Calculated properties

With r2SCAN+rVV10, we obtain for RaTiO3 (P4mm) an E_f of -3.4 eV atom⁻¹. With DFT-r2SCAN, we obtain for Co2GaB2 (Immm) a density of 7.27 g/cc, a formation energy with respect to competing phases of 63 meV/atom, a cohesion energy of 5.11 eV atom⁻¹ and an electronic density of states at the Fermi level N(E_F) of 0.25 per eV per atom. Calculations on a (110)-oriented surface of λ-Ta2O5 with DFT-r2SCAN (remark: on (110), next to O and Ta) yield a dissociative adsorption barrier of gas-phase H2 (r2SCAN) of 0.61 eV, a dissociation barrier of adsorbed H2 (r2SCAN) of 0.77 eV, a H2 dissociation TS energy (r2SCAN) of 0.61 eV and an adsorption energy ΔE_ads of H2 dissociated into neighboring fragments, calculated with r2SCAN of 0.26 eV. Calculations on HfSiTe (P4/nmm) with DFT-r2SCAN yield a cohesion energy of 5.22 eV atom⁻¹ and an electronic density of states at the Fermi level N(E_F) of 0.223 per eV per atom. Calculations on LiBa8Mg2MnMo4O24 (I4/mmm, #139) with r2SCAN+U yield a shear modulus G of 65 GPa and a Young's modulus (Y) of 166 GPa. With DFT-r2SCAN, we obtain for double perovskite Ba2NiMoO6 a volume per atom of 13 Å^3/atom. In the lab, Ba2NiMoO6 (Fm-3m) shows a volume of 13.03 Å³/atom (diffraction). Calculations on V2S5 (P-3m1, #164) with r2SCAN+rVV10 yield a volume per atom of 20 Å^3/atom. With DFT-r2SCAN, we obtain for Zr2CuZn2Al (C2/m, #12) an E_f of -0.4 eV atom⁻¹. Calculations on Ni2TiO4 (Fd-3m, #227) (face: (1 0 0), rich: O) with DFT-r2SCAN yield an E_surf of the energetically preferred (100) termination in the O-rich limit of 1.06 J m-2. Calculations on MgZnSe2 (P-4m2, #115) with DFT-r2SCAN yield a shear modulus G of 22 GPa and a Young's modulus (Y) of 59 GPa. Calculations on CsSr3Pd8Ge2As6 (P4/mmm, #123) with DFT-PBEsol yield a bulk modulus K of 57 GPa. With a learned potential, on a structure that the potential relaxed and DFT didn't, we obtain for Na3GaO4 (P-1, #2) a volume after relaxation with a machine-learning interatomic potential instead of DFT of 13.55 Å^3/atom, an energy of formation ΔE_f from a machine-learned interatomic potential at the geometry optimized with that potential rather than DFT of -1.628 eV atom⁻¹ and a MLIP energy above competing phases (MLIP-relaxed structure, no DFT relaxation) of 115 meV/atom. Calculations on IrSbS (Pca2_1, #29) with DFT-r2SCAN yield a volume per atom of 19 Å^3/atom. Measurements on it find a volume of 18.23 Å³/atom (diffraction). With DFT-r2SCAN, we obtain for Pr2Ti3O9 (P-3c1, #165) a volume per atom of 12 Å^3/atom. With DFT-r2SCAN, we obtain for Be4BPS4 (R3m) a bulk modulus K of 108 GPa. Calculations on a (0001)-oriented surface of Sn2O3 (R-3, #148) with DFT-r2SCAN yield a valence band maximum below the vacuum level of 5.7 eV.